Computed values

MgGeN2 (P3m1), (11-20) surface, 8.1 Å film; HSE06@PBE; calculated bandgap 1.9 eV; vs experiment: MgGeN2 (Pna21): band gap = 4.28 eV (film, optical transmittance)
CoRh(11-20) slab (No. 166), 7.8 Å film; PBE+D2 (remark: doubtful: it includes the strain energy of another functional's geometry); specific surface energy 3.1 J/m2
nickel cobalt sulfide (No. 141), Au_Ni center, 1 in 4; SevenNet-l3i5 (machine-learned potential); substitution energy E_sub 0.8 eV
γ-InSe (R3m), sheet, 1 layer; DFT-LDA; E_vac − E_VBM 6.2 eV
H6KLaZn (No. 156); GGA-PBE; calculated width of the largest electronic gap close to EF 1.626 eV; calculated HOMO-LUMO gap 1.626 eV
germanium phosphide, neutral v_P center (site 3 of 3) in a sheet, 36-atom cell; GGA-PBE; thickness between the outermost atoms 5.037 angstrom; average outward displacement of the defect's nearest neighbors -0.153 angstrom; max. displacement of host atoms 0.302 angstrom
ordered Cd0.5Zn0.5S (No. 156), Te_S center (next to 1 Cd and 3 Zn), 1 in 18; r²SCAN; a-axis lattice constant 3.997 angstrom; unit cell dimension c 6.613 angstrom; average distance from the impurity site to the 4 nearest atoms 2.660 angstrom; atomic volume change ΔΩ/Ω0 2.156 %
ordered AlP0.6As0.4(1 0 0) slab (No. 44), 7.9 Å film; PET-MAD-S 1.6 (machine-learned potential); specific surface energy 0.9 J/m2
CGe2Si7 (No. 1); BLYP; calculated HOMO-LUMO gap 0.000 eV
Sb2SeTe2, S substituting for Se in a sheet, 1 in 7; GGA-PBE (remark: doubtful); CBM depth below vacuum 4.2 eV
cesium hexachlorogermanate(1 1 1) slab (No. 225), 5.7 Å film; HSE06@PBE; CBM depth below vacuum 3.7 eV
ordered In0.5Ga0.5S (No. 186), 2D form, 3 layers; r2SCAN+D4; average electron effective mass 0.22 m₀
ordered GeS0.25Se0.25Te0.5 (No. 6), 2D form, 1 layer; HSE06@PBE; calculated minimum direct energy gap 0.904 eV
ordered CdS0.5Se0.5(1 1 0) slab (No. 123), 5.5 Å film; GGA-PBEsol; CBM depth below vacuum 4.7 eV
NbS3TeW, 2D form; GGA-PBEsol; ΔEf -0.8 eV per atom
NbWS4 (P-6m2), P substituting for S (next to 3 W), 1 in 16; MACE-MPA-0 (machine-learned potential) (remark: doubtful: it includes the strain energy of another functional's geometry); substitution energy E_sub 1.3 eV